Calculations on NiAgCu2 in R-3m, no. 166 with EAM (force field) yield a G_Hill of 29.34 GPa, a Young's modulus E in the Hill approximation of 81.11 GPa, an elastic stiffness c11 of 158.0 GPa, an elastic stiffness c12 of 90.02 GPa, an elastic stiffness c13 of 83.80 GPa and an elastic stiffness c33 of 207.3 GPa. Calculations on BaSrNiWO6 in F-43m, no. 216 (uniaxially strained by +1.6% along [001], zero transverse strain) with PBEsol+U yield a largest on-site spin moment of 1.720 μB. Calculations on Al6N5Sb in P3m1 with RPBE yield a theoretical E_gap of 0.00 eV. With LDA, we obtain for YScO3 in P2/m, no. 10 (+0.5% isotropic strain within the (001) plane) an orientationally averaged effective hole mass (harmonic average) of 0.874 m_0. Measurements on unstrained TbN (Fm-3m) find a saturation moment per atom of 3.15 μB (0 K). With PBEsol, we obtain for TbN in Fm-3m, no. 225 (-0.8% axial strain in the [111] direction) a net spin moment of 3.04 μB per atom. Calculations on Mg5Hg3S4Se4 in R3m (-1.5% biaxial strain in the (0001) plane) with PET-OMAD-S (machine-learned potential) yield a cell volume per atom of 24.9 Å3/atom. Calculations on CdZnO2 in P-4m2 with PBEsol yield a density of 6.329 g cm⁻³, a mean nearest-neighbour distance of 2.030 Å, a lattice parameter a of 3.355 Å, a c-axis lattice parameter of 4.891 Å and an average distance from the O site to its 4 nearest neighbors of 2.080 Å. With PET-MAD-S 1.6 (machine-learned potential), we obtain for ordered AlAs0.5Sb0.5 in R3m, no. 160 a G_Hill of 31.94 GPa, a Young's modulus E in the Hill approximation of 80.89 GPa, an elastic stiffness c11 of 103.3 GPa, an elastic stiffness c12 of 35.45 GPa, an elastic stiffness c13 of 31.02 GPa and an elastic stiffness c33 of 118.0 GPa. Calculations on Cd2SnGeAs4 in Fmm2, no. 42 with r2SCAN yield a cell volume per atom of 26.8 Å3/atom. Calculations on a two-dimensional structure of Sn2Ge2SeTe3 (+1.6% in-plane biaxial strain) with r2SCAN+rVV10 (remark: doubtful) yield a valence band maximum below the vacuum level of 4.20 eV. With PBEsol, we obtain for Fe2Ga in Cmmm, no. 65 (under an applied pressure of 3 GPa) a longest Ga bond length in the first coordination shell of 2.635 Å and a volume change of -1.701 %. With PBE, we obtain for WTiNb2O8 in Pm, no. 6 (+1% axial strain in the [001] direction) a DOS within ~0.4 eV of EF of 0.469 states/eV per atom. Calculations on a two-dimensional structure of SnSSe with PBEsol yield an electron affinity (EA) of 5.71 eV. With r2SCAN, we obtain for Ba3SrCo2O6 in Cc a largest on-site spin moment of 2.490 μB. Measurements on CoGa3 (P42/mnm) find a volume of 15.33 Å³/atom (diffraction). Calculations on CoGa3 in P42/mnm, no. 136 with PBE yield a cell volume per atom of 16.0 Å3/atom. With PBEsol, we obtain for ZrTiSiGe in Pmmm (+2% uniaxial strain along [001]) a theoretical E_gap of 0.00 eV. Calculations on ordered W0.75Mo0.25Se2 in Pmm2, no. 25 with PBE+D3(BJ) yield an orientationally averaged effective hole mass (harmonic average) of 0.858 m_0. Calculations on Au3Ag3Sn2 in Pm with PBE+D3 (remark: doubtful: it includes the strain energy of another functional's geometry) yield a formation energy from the elements of 0.06 eV atom⁻¹. Calculations on 3R-MoSSe in R3m (+1% uniaxial strain along [11-20]) with GFN1-xTB (tight binding) yield a cell volume per atom of 18.8 Å3/atom. With r2SCAN, we obtain for Ru4Pt in P-3m1 (-3% biaxial strain in the (0001) plane) a lattice parameter a of 2.635 Å, a c-axis lattice parameter of 22.27 Å, a density of 14.87 g cm⁻³, a mean nearest-neighbour distance of 2.619 Å, a min. Pt–1NN distance of 2.635 Å and a longest Pt bond length in the first coordination shell of 2.957 Å. With HSE06@PBE, we obtain for SnGeSi2O8 in Cmm2 (+3.6% uniaxial strain along [100]) a theoretical minimum direct band gap of 4.134 eV. Calculations on SnGe3Te4 in Pm with rev-vdW-DF2 yield a formation energy from the elements of -0.11 eV atom⁻¹. With r2SCAN, we obtain for SrZrO3 in P4mm, no. 99 a me* of 0.61 m_0. With rVV10, we obtain for MgSnO2 in P4/nmm, no. 129 a me* of 0.43 m_0. Calculations on LiEuP in Pnma, no. 62 with PBE+U yield a net spin moment of 2.33 μB per atom. In the lab, unstrained GaP (phase not stated) shows a static permittivity of 11.02 (1.6 K, donor-acceptor pair luminescence). With PBE, we obtain for wurtzite GaP (-0.75% isotropic strain within the (0001) plane) a static εr of 12.4. Calculations on ZrSnSe4 in P2/m (+1.5% biaxial strain in the (100) plane) with PBE (remark: doubtful: the k-mesh, or the interpolation on it, may be too coarse) yield a DOS within ~0.2 eV of EF of 0.225 states/eV per atom. Calculations on Bi2Mn2O3Se2 in I4/mmm, no. 139 (+3% axial strain in the [100] direction) with PET-OMat-S (machine-learned potential) (remark: not the ground state) yield an E_strained − E_unstrained of 4.261 meV/atom and a uniaxial stress (tension positive) of 2.505 GPa. With PBE, we obtain for WMoN2 in P-3m1 (+0.8% biaxial strain in the (0001) plane) a strain perpendicular to the (0001) plane of -0.512 %. With PBE, we obtain for 4H-Ag in P63/mmc, no. 194 (remark: doubtful) a mean Fermi velocity ⟨vF⟩ of 13.53 10⁵ m/s. With PBE, we obtain for orthorhombic FeTe2 (+2% axial strain in the [010] direction) a longest Te bond length in the first coordination shell of 2.593 Å and an average Poisson strain of -0.276 %. With revPBE, we obtain for Hf2CN in R-3m, no. 166 (+0.75% axial strain in the [0001] direction) a DOS within ~0.2 eV of EF of 0.224 states/eV per atom.